Simulation summary

Task: estimate the r2SCAN+D3(BJ) result for fcc Ag (remark: doubtful).
Answer: density of states N(E) averaged over approximately EF ± 0.4 eV 0.249 states/eV per atom

Q: What does LDA give for FeRuCo2Ni2 in Pm, no. 6 (SL with (m, n) = (1, 1))?
A: The density of states N(E) averaged over approximately EF ± 0.4 eV is 1.476 states/eV per atom, the spin polarization ratio near the Fermi energy is -21.28 % and the largest atomic spin magnetic moment is 2.269 μB.

Task: estimate the PBEsol result for Zr4S4SeTe3 in Cm, no. 8.
Answer: density of states N(E) averaged over approximately EF ± 0.4 eV 0.203 states/eV per atom

Task: estimate the PBE result for YAlSi in Cmcm, no. 63.
Answer: density of states N(E) averaged over approximately EF ± 0.4 eV 0.304 states/eV per atom

Task: estimate the optB88-vdW result for Ni7Si4 in P-6m2.
Answer: density of states N(E) averaged over approximately EF ± 0.4 eV 0.496 states/eV per atom

Task: estimate the PBE result for CoPd in P-6m2, no. 187.
Answer: density of states N(E) averaged over approximately EF ± 0.4 eV 1.164 states/eV per atom, spin polarization ratio near the Fermi energy -73.74 % and largest atomic spin magnetic moment 1.959 μB
In the lab, CoPd (alloy, Fm-3m) shows an ordered moment of 2 μB (for Co, neutron diffuse scattering).

Task: estimate the PBE result for ordered Hf0.5Zr0.5C in C2/m, no. 12.
Answer: density of states N(E) averaged over approximately EF ± 0.4 eV 0.154 states/eV per atom

Task: estimate the PBEsol result for TiTaNbC3 in P3m1.
Answer: density of states N(E) averaged over approximately EF ± 0.4 eV 0.315 states/eV per atom

Task: estimate the PBEsol result for Cu4O2SeS in P21, no. 4 (SL with (m, n) = (2, 2)).
Answer: density of states N(E) averaged over approximately EF ± 0.4 eV 0.418 states/eV per atom

Task: estimate the PBEsol result for Hf2ZrSnH8 in R-3m, no. 166 (SL with (m, n) = (2, 2)).
Answer: density of states N(E) averaged over approximately EF ± 0.4 eV 0.286 states/eV per atom

Q: What does revPBE+D3(BJ) give for SrNaHg2 in Fm-3m, no. 225?
A: The density of states N(E) averaged over approximately EF ± 0.4 eV is 0.739 states/eV per atom.

Task: estimate the PBE result for PtAg2Au2 in P2/m, no. 10 (SL with (m, n) = (1, 1)).
Answer: density of states N(E) averaged over approximately EF ± 0.4 eV 0.351 states/eV per atom

Task: estimate the r2SCAN result for Ag2AuAs in Cmcm, no. 63.
Answer: density of states N(E) averaged over approximately EF ± 0.4 eV 0.104 states/eV per atom

Q: What does MS2 give for TaNbCN in P3m1, no. 156 (SL with (m, n) = (3, 3))?
A: The density of states N(E) averaged over approximately EF ± 0.4 eV is 0.463 states/eV per atom.

Task: estimate the PBE+D3(BJ) result for TaSnSe2S2 in P2/m, no. 10 (SL with (m, n) = (2, 2)).
Answer: density of states N(E) averaged over approximately EF ± 0.4 eV 0.320 states/eV per atom

Q: What does r2SCAN give for NbMo3 in R-3m, no. 166?
A: The density of states N(E) averaged over approximately EF ± 0.4 eV is 0.499 states/eV per atom.

Q: What does PBE give for Ga2AlInN2As2 in P3m1, no. 156 (SL with (m, n) = (1, 1))?
A: The density of states N(E) averaged over approximately EF ± 0.4 eV is 0.215 states/eV per atom.

Q: What does PBE give for bcc Fe?
A: The density of states N(E) averaged over approximately EF ± 0.4 eV is 0.935 states/eV per atom, the spin polarization ratio near the Fermi energy is 32.21 %, the largest atomic spin magnetic moment is 2.166 μB, the Drude ħω_p (rms average over x, y and z) is 6.723 eV and the orientationally averaged ρλ figure of merit is 5.398 10⁻¹⁶ Ω m².
Experiment gives it an ordered moment of 2.175 μB (α, for Fe, 300 K, spin moment) and a plasma energy of 3.94 eV (from infrared Drude fit, optical).

Q: What does r2SCAN give for W2VCrN4 in P2/m, no. 10 (SL with (m, n) = (1, 1))?
A: The density of states N(E) averaged over approximately EF ± 0.4 eV is 0.517 states/eV per atom.

Task: estimate the LDA (VWN) result for MnSSe in P2/m, no. 10.
Answer: density of states N(E) averaged over approximately EF ± 0.4 eV 0.559 states/eV per atom, spin polarization ratio near the Fermi energy -21.31 % and largest atomic spin magnetic moment 2.627 μB

Task: estimate the PBEsol result for Mn2CuCoGe2 in P-6m2.
Answer: density of states N(E) averaged over approximately EF ± 0.4 eV 0.736 states/eV per atom, spin polarization ratio near the Fermi energy -14.20 % and largest atomic spin magnetic moment 2.697 μB

Task: estimate the PBEsol result for Pt in Fm-3m, no. 225.
Answer: density of states N(E) averaged over approximately EF ± 0.4 eV 1.488 states/eV per atom

Q: What does PBE give for Co3Si2 in P-6m2?
A: The density of states N(E) averaged over approximately EF ± 0.4 eV is 0.970 states/eV per atom, the spin polarization ratio near the Fermi energy is -27.75 % and the largest atomic spin magnetic moment is 0.582 μB.

Task: estimate the PBE result for C15 CaIr2.
Answer: density of states N(E) averaged over approximately EF ± 0.4 eV 0.898 states/eV per atom

Q: What does PBE+D3(BJ) give for HfTiSe2TeS in P3m1, no. 156 (SL with (m, n) = (1, 1)) (remark: doubtful)?
A: The density of states N(E) averaged over approximately EF ± 0.4 eV is 0.261 states/eV per atom.

Task: estimate the PBE result for ordered Zr0.5Ti0.5N in P-6m2, no. 187 (SL with (m, n) = (3, 3)).
Answer: density of states N(E) averaged over approximately EF ± 0.4 eV 0.346 states/eV per atom

Task: estimate the MS2 result for HfZrV2Si2Ge2 in Pmm2 (1 + 1 superlattice).
Answer: density of states N(E) averaged over approximately EF ± 0.4 eV 0.725 states/eV per atom

Task: estimate the PBE result for Pb2CSn in P3m1, no. 156.
Answer: density of states N(E) averaged over approximately EF ± 0.4 eV 0.477 states/eV per atom

Q: What does PBE give for AgPt in P3m1 (2 + 2 superlattice)?
A: The density of states N(E) averaged over approximately EF ± 0.4 eV is 0.719 states/eV per atom.

Task: estimate the r2SCAN result for Cd4BiAsCl2 in P3m1, no. 156 (SL with (m, n) = (1, 1)).
Answer: density of states N(E) averaged over approximately EF ± 0.4 eV 0.160 states/eV per atom

Q: What does LDA (VWN) give for SnNi3 in Pmmn, no. 59?
A: The density of states N(E) averaged over approximately EF ± 0.4 eV is 0.774 states/eV per atom.

Q: What does revPBE give for TaNb3C2N2 in Pmm2 (1 + 1 superlattice)?
A: The density of states N(E) averaged over approximately EF ± 0.4 eV is 0.422 states/eV per atom.